Computed values

[TM] 1T-ZrTe2 (P-3m1), Ca substituting for Zr, 1 in 9 (remark: doubtful): average DOS within approximately ±0.4 eV of the Fermi level = 0.294 states/eV per atom
[DFT-PBEsol] Cd5Se3Te2(100) surface (I-4m2, no. 119), film 4.4 angstroms in thickness: E_vac − E_VBM = 5.45 eV
[rSCAN] TaNbMo2As8 (Pm): average DOS within approximately ±0.4 eV of the Fermi level = 0.332 states/eV per atom
[WC] Ta2NiAl3 (R-3m, no. 166), Au_Ni, substitution level 1/4: average DOS within approximately ±0.4 eV of the Fermi level = 0.486 states/eV per atom
[hybrid DFT (HSE06)] Co2NiPt7Cu6 (P1, no. 1) (remark: doubtful: it includes the strain energy of another functional's geometry): enthalpy of mixing ΔH_mix from the Cm end members CoNi4Cu3 and CoPt4Cu3 = -39.18 meV atom⁻¹
[hybrid DFT (HSE06)] Hf2Ti2VN5 (R-3m, no. 166): average DOS within approximately ±0.4 eV of the Fermi level = 0.374 states/eV per atom
[r2SCAN+rVV10+SOC] Ca2Pd3Au (R-3m, no. 166), neutral Au_Pd, 24-atom supercell: average DOS within approximately ±0.4 eV of the Fermi level = 0.396 states/eV per atom
[DFT-PBEsol] MgCd2Te3(110) surface (Cmc21, no. 36), film 9.0 angstroms in thickness: E_vac − E_VBM = 5.60 eV
[BEEF-vdW] NbTe4 (P4/mcc): V/N = 30.7 Å^3/atom [experimental value: volume 27.67 Å³/atom (diffraction)]
[PBEsol+SOC] Fe2Pd8Al (C2/m, no. 12): average DOS within approximately ±0.4 eV of the Fermi level = 0.757 states/eV per atom, maximum spin magnetic moment on a single atom = 3.171 Bohr magnetons, largest magnitude of the atomic orbital moment μ_L = 0.060 Bohr magnetons
[hybrid DFT (HSE06)] K4InBr4Cl (I4/m, no. 87): V/N = 36.3 Å^3/atom
[MACE-MPA-0 (machine-learned potential)] CaLaCuSSe2 (Cmcm), neutral Cu vacancy, 36-atom cell, from the pure elements: formation energy = -0.21 eV
[WC] Co3Ag2Al(100) surface (C2/m, no. 12), film 8.1 angstroms in thickness: magnetic moment = 0.78 μ_B/atom
[rev-vdW-DF2] Hf4In2BN (P-3m1, no. 164), Pb_In, substitution level 1/8 (remark: doubtful: it includes the strain energy of another functional's geometry): ΔE_sub = 0.31 eV
[DFT-PBEsol] In5Ga2As7 (P1, no. 1), neutral V_Ga (site 2 of 2), pure-element reservoirs, 28-atom supercell: formation energy = 3.12 eV
[HISS] W4Cr5(100) surface (I4/mmm, no. 139), film 8.9 angstroms in thickness (remark: doubtful: it includes the strain energy of another functional's geometry): surface energy σ = 4.24 J/m²
[AM05] NbRhCu4 (F-43m, no. 216), neutral Nb_Rh, pure-element reservoirs, 24-atom supercell (remark: doubtful: it includes the strain energy of another functional's geometry): formation energy = 1.30 eV
[DFT-PBEsol] Ca2Pd3, (110) film, about 9 Å thick: work function φ = 3.64 eV
[HISS] SnBiSbTe4 (P2/m, no. 10), 2D sheet, 1-layer: E_vac − E_VBM = 5.25 eV
[r2SCAN+D4] SrCaO4(010) surface (C2/m, no. 12), film 9.5 angstroms in thickness: E_vac − E_VBM = 3.90 eV
[DFT-PBEsol] FePt3Ga (C2/c), (100) surface, 4.4 Å film: calculated VBM–CBM gap = 0.00 eV
[HSE12] Ti6CuAlGa (P-6, no. 174): V/N = 16.0 Å^3/atom
[DFT (r2SCAN)] Sr2Pt3Zn6, (10-10)-oriented slab, film thickness ~13 Å, plane indexed on the ordered lattice, Pd replacing the outermost Pt atoms: average DOS within approximately ±0.2 eV of the Fermi level = 0.411 states/eV per atom
[SCAN] Co2ZrSi2 (I4/mmm, no. 139): average DOS within approximately ±0.4 eV of the Fermi level = 0.469 states/eV per atom
[EAM (force field)] Ta2WAu (Ama2): G_Hill = 71.94 GPa, VRH-averaged elastic modulus E = 194.8 GPa, Γ-point frequency of the computational cell's topmost phonon branch = 221.8 cm^-1, enthalpy of mixing ΔH_mix from the Pm-3n end members W3Au and Ta3Au = -7.918 meV atom⁻¹, isotropic Poisson ratio (VRH) = 0.354, longitudinal sound velocity v_l (polycrystalline) = 4.329 km s⁻¹
[hybrid DFT (HSE06)] Sc6S5 (C2/m, no. 12): average DOS within approximately ±0.4 eV of the Fermi level = 0.402 states/eV per atom
[DFT-PBEsol] V4Ru3Co(110) surface (P4/mmm, no. 123), film 8.4 angstroms in thickness: average DOS within approximately ±0.2 eV of the Fermi level = 0.985 states/eV per atom, spin polarization near the Fermi level = -2.56 %, maximum spin magnetic moment on a single atom = 0.264 Bohr magnetons
[r2SCAN+rVV10] wolframite-type magnesium tungstate, Mn_W, substitution level 1/4: net spin magnetisation per cell = 1 Bohr magnetons, maximum spin magnetic moment on a single atom = 1.261 Bohr magnetons
[rev-vdW-DF2] ZrTiPdIn(110) surface (P4mm, no. 99), film 8.5 angstroms in thickness: average DOS within approximately ±0.2 eV of the Fermi level = 1.132 states/eV per atom
[vdW-DF3-opt2] Cu5Sn(100) surface (Cmmm, no. 65), film 7.6 angstroms in thickness: average DOS within approximately ±0.2 eV of the Fermi level = 0.336 states/eV per atom
[TM] Sc3NiGa3Si2 (P31m, no. 157): average DOS within approximately ±0.4 eV of the Fermi level = 0.432 states/eV per atom
[MS-PBEl] BaTa2O6 (P4/mmm), neutral O vacancy (6-fold site), 36-atom cell (remark: doubtful: the moment doesn't fit the electron count, so bands are partly filled on this k-mesh): calculated width of the largest electronic gap close to E_F = 2.190 eV, calculated HOMO-LUMO gap = 0.000 eV [experimental value: undoped BaTa2O6 (orthorhombic): band gap 4.1 eV]